DFT results

Crystal  Space group  Case  lab value  Theory  Remark  Result
intermetallic W3Mo3Co7  R3m  uniaxial [0001] strain of +3%  -  GGA-PBEsol  -  total magnetic moment per atom 0.14 μB/atom
LaGe2NbO6  Amm2  -  -  SevenNet-0+D3(BJ) (machine-learned potential)  without LO-TO splitting  maximum zone-center phonon frequency (no LO-TO splitting) 789 cm⁻¹
YLu3Fe4O12  Pm  -  -  r²SCAN  -  highest spin moment of any atom 4.010 Bohr magnetons
BaN2 (barium pernitride)  I4/mmm  -  -  GGA-PBEsol  -  calculated E_g 0.00 eV
manganese selenide Mn5Se8  C2/m  -  -  GGA-PBEsol  -  mean density of states in a window of roughly ±0.4 eV centred on E_F 0.694 states/eV per atom; spin polarization near the Fermi level 2.43 %
NiSi2  Fm-3m  -2.4% biaxial strain in the (110) plane  unstrained NiSi2 (Fm-3m): volume = 13.17 Å³/atom (diffraction)  GGA-PBEsol  -  mean atomic volume 12.8 Å³ per atom
In2S3  P61  -  In2S3 (β, I41/amd): smallest direct gap = 2.03 eV (300 K, optical)  HSE06@PBE  -  calculated minimum direct band gap 2.651 eV
tungsten molybdenum telluride WMoTe4  -  freestanding sheet  -  HSE06@PBE  -  calculated E_g 1.67 eV
TaCr5N6  P-6m2  at 3 GPa  -  GGA-PBE  -  mean atomic volume 8.5 Å³ per atom
Cs3KBrICl2  P4/mmm  -  -  GGA-PBEsol  -  unit cell dimension a 7.167 Å; unit-cell parameter c 6.960 Å; crystal density 3.324 g cm⁻³; mean nearest-neighbour distance 3.480 Å; smallest first-neighbour distance of chlorine 3.480 Å; first-shell Cl bond distance (max.) 3.584 Å
tetragonal rutile vanadium dioxide  -  -  -  AM05  -  total magnetic moment per atom 0.32 μB/atom
HfO2 (hafnia)  Pca21  -  HfO2 (P21/c): volume = 11.53 Å³/atom (diffraction)  LAK  -  mean atomic volume 11.3 Å³ per atom
intermetallic FePtNi2  Pmmm  -  -  EAM (force field)  -  Voigt–Reuss–Hill shear modulus 56.71 GPa; Young's modulus (Voigt–Reuss–Hill average) 154.6 GPa; ν_H 0.363; v_L (polycrystal) 4.457 km s⁻¹; aggregate shear-wave velocity V_S 2.068 km s⁻¹; Debye characteristic temperature from elastic data 307.0 K
intermetallic SrEuAl8  Cmmm  -  -  GGA-PBE  -  mean atomic volume 21.8 Å³ per atom
LaAs (lanthanum arsenide)  P63/mmc  wurtzite input cell  LaAs (Fm-3m): volume = 29.09 Å³/atom (diffraction)  RPBE  -  mean atomic volume 37.2 Å³ per atom
NbW3S7Se  P3m1  +1.6% uniaxial strain along [11-20]  -  r2SCAN+D3(BJ)  -  mean atomic volume 18.8 Å³ per atom